DFT results

r2SCAN predicts that cadmium copper phosphide (Cd3Cu3P4) (No. 111) (at 8 gigapascals) (remark: doubtful) has a DOS near EF (about ±0.2 eV) of 0.471 states/eV per atom. r2SCAN predicts that Cd3SeTe2 (Imm2) (-1.5% biaxial strain in the (010) plane) has a calculated min. direct gap of 0.953 eV. PBE predicts that barium strontium titanium oxide (Ba2SrTi3O9) (No. 65) has an E_f of -3.1 eV atom⁻¹. PET-OMAD-S (machine-learned potential) predicts that Cs2Ge2Cl3I3 (No. 115) has a lowest Γ-point phonon frequency excluding acoustic modes (imaginary reported as negative) of -169.8 cm⁻¹. vdW-DF-cx predicts that half-Heusler AuMnSb (in the MnPtSb lattice) has a total magnetic moment per atom of 1.5 Bohr magnetons per atom. HSE06@PBE gives ordered Cd0.875Hg0.125S (No. 8) a calculated min. direct gap of 1.885 eV. PBE predicts that a 2D slab of TiHfSe2Te2 (uniaxial Δa/a0 = +1.5%, with a the shortest lattice vector) has an in-plane lateral strain of -0.321 %. PBEsol predicts that lithium manganese vanadium oxide (Li2MnV3O8) (No. 186) (remark: doubtful: it includes the strain energy of another functional's geometry) has an E_f of -2.4 eV atom⁻¹. PBEsol gives rutile MoO2 (No. 136) (in the PtO2 lattice) a spin polarization near EF of 24.19 % and a largest atomic spin magnetic moment of 1.649 μ_B. PBE predicts that yttrium scandium indium nitride (Y2ScInN4) (No. 160) (ε_biax = -3.6% in the (0001) plane) has a CBM effective mass of 0.34 m_0. PBEsol gives TaK2SbO6 (No. 225) an E_f of -2.2 eV atom⁻¹. r2SCAN predicts that Ba3BPO3 (No. 194) (ε_biax = -1% in the (0001) plane) has an ε(0) of 15. vdW-DF-cx gives the Mn-Fe-Co compound MnFeCo (No. 107) (-2% axial strain in the [110] direction) (remark: doubtful) a total magnetic moment per atom of 0.3 Bohr magnetons per atom. r2SCAN gives AlGaBAs3 (No. 156) (remark: without LO-TO splitting) a highest Γ-point phonon frequency of 632 cm⁻¹. r2SCAN gives ZrSi2N4 (Pm) (remark: doubtful) a mh* (harmonic average over directions) of 1.573 m_0. PET-OMat-S (machine-learned potential) gives KAs4O6I (No. 191) (ε_biax = +1.5% in the (0001) plane) a V/N of 20 A^3/atom. In the lab, unstrained KAs4O6I (P6/mmm) shows a volume of 18.45 Å³/atom (diffraction). SevenNet-l3i5 (machine-learned potential) predicts that CdGeAs2 (No. 38) has a V/N of 27 A^3/atom. PBEsol predicts that Pd3Fe (R-3m) has a V/N of 14 A^3/atom. HSE06 predicts that zinc-blende GaP (F-43m) has a calculated min. direct gap of 2.531 eV. Experiment gives it a smallest direct gap of 2.77 eV (298 K, spectroscopic ellipsometry). LDA gives a 2D slab of GeS a mh* (harmonic average over directions) of 0.211 m_0 and an in-plane ⟨Y2D⟩ of 32.21 N/m. r2SCAN predicts that cesium tin tungsten chloride (Cs4SnWCl12) (No. 123) (remark: doubtful: it includes the strain energy of another functional's geometry) has an E_f of -1.7 eV atom⁻¹. MEAM (force field) gives the Fe-Co-Ni compound FeCoNi (No. 107) a bulk modulus B0 of 193 GPa. In experiments on FeCoNi (alloy, Fm-3m), the bulk modulus is 177 GPa (from single-crystal sound velocities). PBE predicts that MoWGe2Si2 (No. 38) has a V/N of 15 A^3/atom. r²SCAN+SOC predicts that zirconium tin platinum sulfide (Zr2SnPtS8) (No. 15) has a calculated band gap Eg of 0.9 eV. LDA gives cubic Rb2S an ε(0) of 6. PBEsol predicts that K2TaBiO6 (Fm-3m) (on the lattice of K2TaNbO6) (remark: without LO-TO splitting) has a highest Γ-point phonon frequency of 919 cm⁻¹. PBEsol predicts that ordered In0.25Ga0.75Sb (No. 115) (remark: doubtful: the k-mesh, or the interpolation on it, may be too coarse) has an isotropic aggregate VP of 3.718 km/s, a vt (polycrystal) of 1.949 km/s and a Debye temperature (elastic) of 208.7 K. HSE06@PBE predicts that indium aluminum nitride (In2AlN3) (No. 36) has a calculated band gap Eg of 1.4 eV. PBEsol predicts that cobalt antimonide (CoSb2) (No. 205) has a bulk modulus B0 of 112 GPa. r2SCAN gives K3PCl6 (No. 225) a mh* (harmonic average over directions) of 1.501 m_0. PET-MAD-S 1.6 (machine-learned potential) gives ordered Sn0.375Si0.125Ge0.5 (No. 8) a V/N of 27 A^3/atom. PBEsol predicts that Sr2HfTiO6 (Pmm2) (remark: doubtful: it includes the strain energy of another functional's geometry) has an E_f of -3.3 eV atom⁻¹.